NbCu3 (space group I4/mmm)
functional: AM05
DOS near EF (about ±0.2 eV): 0.384 states/eV per atom
mean magnitude of the group velocity on the Fermi surface: 4.027 10⁵ m/s

triclinic InBrCl2 (space group P1, #1)
functional: HSE06+D3
calculated bandgap: 4.4 eV

trigonal In2Al2SeTe3 (space group P3m1, #156)
functional: rVV10
heat of formation: -0.4 eV per atom

tetragonal Na2InGaSe4 (space group I-4, #82), pressurized to 1 GPa
functional: DFT (PBEsol)
remark: doubtful: it relaxed to a cell whose proportions differ from the given one's by over 8%
lowest q = 0 optical phonon frequency ν_opt (minus sign if imaginary): 46.60 cm^-1

tetragonal Y4AsS3 (space group I4/mmm, #139)
functional: PET-MAD-S 1.6 (machine-learned potential)
elastic stiffness constant C44: 23.71 GPa
Poisson's ratio (Voigt–Reuss–Hill average): 0.288
longitudinal sound velocity vl (polycrystalline): 5.401 km s⁻¹
speed of sound (shear waves, polycrystal): 2.944 km s⁻¹
Debye temperature from elastic wave velocities: 348.9 K

MgCdO2 (space group I-42d)
functional: PET-MAD-S 1.6 (machine-learned potential)
average volume per atom: 14 Å³ per atom

tetragonal TaCo2Ni (space group P4/mmm, #123)
functional: LDA (VWN)
DOS near EF (about ±0.2 eV): 0.829 states/eV per atom
mean magnitude of the group velocity on the Fermi surface: 2.119 10⁵ m/s
DOS spin polarization near EF: -32.01 %
maximum site-projected spin moment: 0.314 Bohr magnetons

wurtzite-stannite Cu2ZnSiS4
functional: DFT (PBEsol)
average volume per atom: 18 Å³ per atom
lab value: volume 18.26 Å³/atom (296 K, diffraction)

trigonal LaScPt2Ge2 (space group P-3m1, #164)
functional: MS-B86bl
average volume per atom: 20 Å³ per atom

tetragonal ordered Ga0.5Al0.5P (space group P-4m2, #115), (001) plane strained biaxially by -0.5%
functional: DFT (r2SCAN)
E_strained − E_unstrained: 0.499 meV per atom
average in-plane normal stress (+ tensile, − compressive): -0.746 GPa

orthorhombic HfZrCoNi (space group Amm2, #38)
functional: r²SCAN+rVV10
average volume per atom: 16 Å³ per atom

tetragonal Au3Sb (space group I4/mmm, #139)
functional: DFT (r2SCAN)
DOS near EF (about ±0.2 eV): 0.363 states/eV per atom
mean magnitude of the group velocity on the Fermi surface: 8.417 10⁵ m/s
free-carrier plasma energy averaged over all directions: 6.298 eV
intraband plasma energy for polarisation parallel to the basal plane: 6.306 eV
ωp ∥ c: 6.281 eV
ρ × λ (directional average): 11.68 10⁻¹⁶ Ω m²